Computed values

cubic VFe2Be (Fm-3m, no. 225), lattice fixed to that of VFe2Al by GGA-PBEsol -> mean nearest-neighbour (NN) spacing 2.442 angstrom, mean Be-site bond distance (CN = 8) 2.442 angstrom
tetragonal Ba2ScNbO6 (P4/mmm, no. 123), +3% uniaxial deformation along [110] by GGA-PBEsol -> average volume per atom 14.0 Å3/atom
rhombohedral BAlAsSb (R3m, no. 160) by DFT-LDA -> average volume per atom 20.0 Å3/atom
tetragonal ordered Sn0.1Si0.4Ge0.5 (I-4, no. 82), -1% uniaxial deformation along [001] by GLLB-SC -> effective mass of electrons 0.27 m0
Nb2O5 (I4/mmm) by GGA-PBE (remark: doubtful: it includes the strain energy of another functional's geometry) -> ΔH_f -2.58 eV per atom [measured: Nb2O5 (high-temperature form, P2/m): formation enthalpy = -454 kcal/mol (298 K)]
hexagonal WS2 (P63/mmc, no. 194), lattice fixed to that of WSe2 by HSE -> calculated bandgap 1.12 eV [measured: unstrained WS2 (layer-type, P63/mmc): band gap = 1.35 eV]
monoclinic InGaAlAs3 (Cm, no. 8) by PBE+D3 (remark: doubtful: the gap is so narrow that the bands may be inverted) -> effective mass of electrons 0.03 m0
orthorhombic CoNiSi2 (Pmm2, no. 25) by TPSS -> average volume per atom 11.1 Å3/atom
CsCl-type FeAl, (110) in-plane biaxial strain of +2%, no out-of-plane cell relaxation by GGA-PBEsol -> D(E) averaged from about 0.2 eV below to about 0.2 eV above E_F 1.118 states/eV per atom, average Fermi velocity 3.015 10⁵ m/s, spin polarization around the Fermi energy -75.98 %, maximum local spin moment 0.758 Bohr magnetons, E_strained − E_unstrained 12.76 meV per atom [measured: unstrained FeAl (Pm-3m): ordered moment = 0 μB (for Fe)]
cubic CrSe2 (Pa-3, no. 205) by MACE-MPA-0 (machine-learned potential) (remark: doubtful: it includes the strain energy of another functional's geometry) -> ΔH_f -0.40 eV per atom
Sc2C2IBr, 2D form by MACE-MPA-0 (machine-learned potential) -> ΔH_f -1.00 eV per atom
Ni2AuSn (Cmcm), +1.2% biaxial strain in the (001) plane by GGA-PBEsol -> distance from Ni to its farthest first-shell neighbor 2.796 angstrom, strain component in the direction normal to (001) -1.208 %
monoclinic Zn3S2Se (Cm, no. 8) by r²SCAN -> average volume per atom 20.6 Å3/atom
trigonal HgCd3S2Se2 (P3m1, no. 156), lattice fixed to that of HgZn3S2Se2 by GGA-PBEsol -> mean nearest-neighbour (NN) spacing 2.423 angstrom, mean Cd-site bond distance (CN = 4) 2.441 angstrom
tetragonal NbZr2GeO8 (P-4m2, no. 115) by GGA-PBE (remark: doubtful: it includes the strain energy of another functional's geometry) -> ΔH_f -2.56 eV per atom
trigonal HfNb2N3 (P-3m1, no. 164) by GGA-PBE -> D(E) averaged from about 0.2 eV below to about 0.2 eV above E_F 0.420 states/eV per atom